DFT results

Crystal; Space group; System; Functional; Remark; Result; measured
ordered GeS0.5Se0.5; -; freestanding sheet, biaxial in-plane strain ε = +1.2%; HSE06@PBE; -; calculated smallest direct gap 1.919 eV; -
ordered Sn0.5Si0.25Ge0.25Te2; Pmmm; -; r²SCAN; -; formation energy 0.19 eV/atom; -
ordered AlSe0.5S0.5; P-6m2; -; LDA; -; lowest optical phonon at the zone centre (negative if imaginary) 24.37 cm⁻¹; -
Ca2TiSnO6; Pmm2; -; HSE06; -; calculated smallest direct gap 4.892 eV; -
YGaInN3; P3m1; -; MACE-MPA-0 (machine-learned potential); -; volume 12.5 Å³/atom; -
L10 CoPt; -; ferromagnetic order; PBE; -; "density of states within about 0.4 eV of the Fermi level 1.143 states/eV per atom; spin polarisation near the Fermi level -55.10 %; largest spin moment on one atom 1.869 μB"; CoPt (P4/mmm): ordered moment 1.7 μB (for Co, on a powder)
Sr2HfSnO6; I4/m; -; r²SCAN; -; lowest optical phonon at the zone centre (negative if imaginary) -69.00 cm⁻¹; -
simple cubic tin; -; -; PBEsol; doubtful; "density of states within about 0.2 eV of the Fermi level 0.568 states/eV per atom; mean Fermi velocity 13.45 10⁵ m/s"; -
CuIn2Al3O8; Cm; +1.6% biaxial strain in the (001) plane; PBE; doubtful; "density of states within about 0.4 eV of the Fermi level 0.112 states/eV per atom; spin polarisation near the Fermi level -23.97 %"; -
Fe5Pt3Ni2; P4/mmm; biaxially strained by -4.5% in the (100) plane, cell otherwise fixed; revPBE; -; "density of states within about 0.2 eV of the Fermi level 0.715 states/eV per atom; spin polarisation near the Fermi level -46.65 %; largest spin moment on one atom 2.737 μB"; -
CuIn5Se8; P-42m; -; LDA; doubtful: the gap is so narrow that the bands may be crossed or inverted; calculated band gap 0.05 eV; CuIn5Se8 (P-42m): band gap 1.32 eV (film)
rock-salt indium(III) phosphide; -; -; PBE; doubtful; mean Fermi velocity 7.098 10⁵ m/s; -
barium antimonate (BaSb2O6); P-31m; ε_biax = +1.2% in the (0001) plane; CHGNet 0.3.0 (machine-learned potential); -; volume 16.4 Å³/atom; unstrained BaSb2O6 (P-31m): volume 15.59 Å³/atom (294 K, diffraction)
WReS4; -; freestanding sheet, uniaxially strained in-plane by +2%, normal to a shortest lattice vector, remaining dimensions unchanged; PBE+rVV10L; -; work function 4.42 eV; -
InB3N2As2; Pmm2; at 4 GPa; rev-vdW-DF2; -; "lattice constant a 3.278 Å; lattice constant b 5.742 Å; lattice constant c 5.791 Å; density 4.953 g/cm³; mean distance to the nearest neighbour 1.662 Å; mean distance from the In site to its 2 nearest neighbours 1.981 Å"; -
lanthanum disilicate (La2Si2O7); Fd-3m; -; MACE-MPA-0+D3(BJ) (machine-learned potential); -; bulk modulus 207 GPa; -
ZnSnBr6; -; freestanding sheet, biaxial in-plane strain ε = +2%; PW91; -; calculated band gap 2.01 eV; -
SnSSe; Cc; ε_[010] = +0.8%, uniaxial; PBE; -; mean electron effective mass 0.33 m_e; -
WSTe; -; sheet; PBE; -; calculated smallest direct gap 1.696 eV; -
Sn6SSe5; Amm2; -; rev-vdW-DF2; -; "lattice constant a 12.75 Å; lattice constant b 4.231 Å; lattice constant c 11.74 Å; density 5.970 g/cm³; mean distance to the nearest neighbour 2.722 Å; shortest distance from Sn to its first shell of neighbours 2.606 Å"; -
anatase TiO2; I41/amd; -; PBE; -; volume 11.7 Å³/atom; volume 11.36 Å³/atom (diffraction)
ordered Si2.5Ge0.5N4; Pm; ε_biax = -0.8% in the (100) plane; SevenNet-l3i5 (machine-learned potential); -; "energy relative to the unstrained cell 1.883 meV/atom; mean in-plane stress, positive in tension -3.438 GPa"; -
ordered Ta0.25Nb0.75P; C2/m; -; r²SCAN; -; formation energy -0.66 eV/atom; -
ordered HfS1.4Se0.6; P3m1; -; PBE+D3(BJ); -; volume 22.4 Å³/atom; -